First-principles data

At the r2SCAN level, rhombohedral NaLuS<sub>2</sub> (space group R-3m, No. 166) ((0001) biaxial strain, ε = +3%) shows a length of lattice vector a of 4.002 Å, a lattice constant c of 19.45 Å, a mass per unit volume of 4.841 g cm⁻³, a mean nearest-neighbor separation of 2.774 Å, a shortest S–neighbor distance in the first coordination shell of 2.722 Å and a longest S–X distance (X = first-shell neighbor) of 2.930 Å. As measured, unstrained NaLuS2 (R-3m) has a = 3.887, c = 19.706 Å (diffraction).
According to TPSS, MgAl2Se4 (space group Cccm) (remark: doubtful) has a m<sub>h</sub>* (harmonic average over directions) of 0.542 m_0.
At the PBEsol level, rhombohedral NaIrF<sub>6</sub> (space group R-3, No. 148) (under uniaxial strain of +1.5% in the [1-100] direction) shows a density of electronic states g(E) within roughly 0.2 eV on either side of the Fermi level of 0.961 states/eV per atom, a spin polarization near E<sub>F</sub> of -100 %, a largest local spin magnetic moment μ<sub>spin</sub> of 0.994 μB, a strain energy of 0.118 meV/atom and a σ (uniaxial, tension positive) of 0.106 GPa.
At the r2SCAN level, Sn5SiO12 (space group Cm) shows an atomic volume of 15.9 Å³/atom.
At the PBEsol level, trigonal Cu<sub>3</sub>Sc<sub>3</sub>SeS<sub>5</sub> (space group P31m, No. 157) shows a lowest q = 0 optical phonon frequency ν<sub>opt</sub> (minus sign if imaginary) of 34.91 cm^-1.
According to r2SCAN, InGaAl₄P₆ (space group P3m1) (-1% isotropic strain within the (0001) plane) (remark: without LO-TO splitting) has a highest-frequency Γ mode without LO–TO splitting of 484 cm^-1.
According to PET-OMAD-S (machine-learned potential), tetragonal Ga<sub>2</sub>Te<sub>5</sub> (space group I4/m, No. 87) (under uniaxial strain of +1.2% in the [001] direction) has an atomic volume of 30.3 Å³/atom.
At the PBEsol level, Rb3SbTe3 (space group R3m) shows an average electron effective mass of 0.49 m_0.
At the PBEsol level, orthorhombic KNa<sub>2</sub>ZnH<sub>5</sub> (space group Immm, No. 71) shows a bulk modulus K of 30 GPa.
According to mBEEF, alpha-AlF<sub>3</sub> has an enthalpy of formation of -3.83 eV per atom. When AlF3 (R-3c) is measured, the formation enthalpy is -1510 kJ/mol (298 K, Kubaschewski thermochemical tables).
At the r2SCAN level, monoclinic FrAu<sub>3</sub>SeS (space group Cm, No. 8) shows a maximum zone-centre phonon frequency ω<sub>max</sub> of the modelled cell of 326.2 cm^-1 and a FrAu<sub>3</sub>Se<sub>2</sub>–FrAu<sub>3</sub>S<sub>2</sub> mixing energy (P-3m1 endmembers as reference) of 2.41 meV/atom.
According to mBEEF, K2SnHfTe4 (space group P2/m) has an enthalpy of formation of -0.89 eV per atom.
At the PBEsol level, orthorhombic Sc<sub>2</sub>InAlN<sub>4</sub> (space group Cmmm, No. 65) shows a bulk modulus K of 209 GPa.
According to LDA, orthorhombic MoP (space group Cmcm, No. 63) has a lowest q = 0 optical phonon frequency ν<sub>opt</sub> (minus sign if imaginary) of 90.78 cm^-1.
According to HISS, cubic LiCo<sub>2</sub>Si (space group Fm-3m, No. 225) has an atomic volume of 9.6 Å³/atom.
At the AM05 level, cubic Mg<sub>3</sub>ZnTe<sub>4</sub> (space group P-43m, No. 215) shows a total (electronic + ionic) dielectric constant of 8.7.